DFT results

Formula  Symmetry  System  Theory  Remark  Result  experimental value
tetragonal Ta5Si3  -  +1% equibiaxial strain in (001), other strain components zero  DFT-LDA  -  density of states within about 0.4 eV of the Fermi energy 0.369 states/eV per atom; avg. in-plane stress (+ = tension) 5.422 GPa  -
tetragonal CoBa2S2Br2  I4/mmm, tetragonal  ferromagnetically ordered  revPBE  -  density of states within about 0.4 eV of the Fermi energy 0.544 states/eV per atom; spin polarization near E_F -80.49 %; largest local magnetic moment (spin contribution) 1.873 μ_B  -
MoReS4  P-3m1  at 4 GPa  DFT-LDA  -  density of states within about 0.4 eV of the Fermi energy 0.425 states/eV per atom  -
orthorhombic MoNbTaSi6  P222_1, orthorhombic  P2221 ordered phase, 100% dissimilar pairs  DFT (PBE)  -  density of states within about 0.4 eV of the Fermi energy 0.318 states/eV per atom  -
TiMo3Co8  P-4m2  -  DFT (PBEsol)  -  density of states within about 0.4 eV of the Fermi energy 1.591 states/eV per atom; spin polarization near E_F -11.01 %; largest local magnetic moment (spin contribution) 0.499 μ_B  -
tetragonal Al3HgNi12  P4/mmm, tetragonal  -  r2SCAN meta-GGA  -  density of states within about 0.4 eV of the Fermi energy 0.734 states/eV per atom; spin polarization near E_F -54.75 %; largest local magnetic moment (spin contribution) 0.421 μ_B  -
cubic Al12Ti  Im-3, cubic  -  DFT (PBEsol)  -  density of states within about 0.4 eV of the Fermi energy 0.541 states/eV per atom  -
orthorhombic Al2Zn3Ge3N8  Cmm2, orthorhombic  +2.25% equibiaxial strain in (001), other strain components zero  DFT (PBEsol)  -  density of states within about 0.4 eV of the Fermi energy 0.027 states/eV per atom; strain energy 13.10 meV atom⁻¹; avg. in-plane stress (+ = tension) 8.459 GPa  -
monoclinic Al4ScLuO8  C2/m, monoclinic  with the lattice vectors of LuScFe4O8  DFT (PBEsol)  doubtful  density of states within about 0.4 eV of the Fermi energy 0.284 states/eV per atom  -
VTe2  -  two-dimensional crystal  DFT (PBEsol)  -  density of states within about 0.4 eV of the Fermi energy 0.728 states/eV per atom; spin polarization near E_F -1.74 %; largest local magnetic moment (spin contribution) 0.573 μ_B  -
trigonal Bi3Sn2Ag3Au7  P3m1, trigonal  P = 3 GPa  optB88-vdW  -  density of states within about 0.4 eV of the Fermi energy 0.344 states/eV per atom  -
CaFe2O4  Cmcm  +2% uniaxial strain along [001], other dimensions held  DFT (PBEsol)  -  density of states within about 0.4 eV of the Fermi energy 0.658 states/eV per atom; spin polarization near E_F -29.72 %; largest local magnetic moment (spin contribution) 3.286 μ_B; tension-positive uniaxial stress 4.517 GPa  unstrained CaFe2O4 (Pnma): ordered moment = 4 μB (for Fe, 4.2 K)
GeMoO5  Pmn21  +3% uniaxial strain along [010]  DFT (PBEsol)  -  density of states within about 0.4 eV of the Fermi energy 0.181 states/eV per atom; tension-positive uniaxial stress 10.28 GPa  -
hexagonal MoHfN2  P-6, hexagonal  -  WC  -  density of states within about 0.4 eV of the Fermi energy 0.203 states/eV per atom  -
Sb4Ga4P5As3  Cm  -  r²SCAN+D3(BJ)  -  density of states within about 0.4 eV of the Fermi energy 0.150 states/eV per atom  -
GeSi2C3  C2/m  -  DFT (PBE)  -  density of states within about 0.4 eV of the Fermi energy 0.181 states/eV per atom  -
monoclinic CrPdO2  C2/m, monoclinic  -  DFT (PBE)  -  density of states within about 0.4 eV of the Fermi energy 0.324 states/eV per atom; largest local magnetic moment (spin contribution) 2.631 μ_B  CrPdO2 (delafossite, R-3m): ordered moment = 2.2 μB (single crystal, for Cr, 2 K, single-crystal neutron diffraction)
trigonal ZrSi5C3Ge3  P3m1, trigonal  -  optB88-vdW  -  density of states within about 0.4 eV of the Fermi energy 0.301 states/eV per atom  -
monoclinic Ti2ZrHfSi8  Cm, monoclinic  +2.4% equibiaxial strain in (001)  LAK  -  density of states within about 0.4 eV of the Fermi energy 0.272 states/eV per atom  -
WGe2SiO8  Cmm2  -  DFT (PBE)  -  density of states within about 0.4 eV of the Fermi energy 0.240 states/eV per atom  -
orthorhombic TiCrCN  Pmmm, orthorhombic  +3% shear deformation between [010] and [001]  DFT (PBE)  -  density of states within about 0.4 eV of the Fermi energy 0.212 states/eV per atom; largest local magnetic moment (spin contribution) 2.242 μ_B; strain energy 4.812 meV atom⁻¹; τ_shear 5.442 GPa  -
orthorhombic SnSi11  C222, orthorhombic  +1.6% equibiaxial strain in (001), other strain components zero  GFN1-xTB (tight binding)  -  density of states within about 0.4 eV of the Fermi energy 0.517 states/eV per atom; strain energy 7.364 meV atom⁻¹; avg. in-plane stress (+ = tension) 4.109 GPa  -
tetragonal Al8Mn4Hf  I4/mmm, tetragonal  +1.5% shear deformation between [110] and [001]  DFT (PBE)  -  density of states within about 0.4 eV of the Fermi energy 0.666 states/eV per atom; strain energy 0.805 meV atom⁻¹; τ_shear 1.216 GPa  -
hexagonal PtMnAs  P-62m, hexagonal  spin polarisation off  r2SCAN meta-GGA  doubtful  density of states within about 0.4 eV of the Fermi energy 1.534 states/eV per atom  -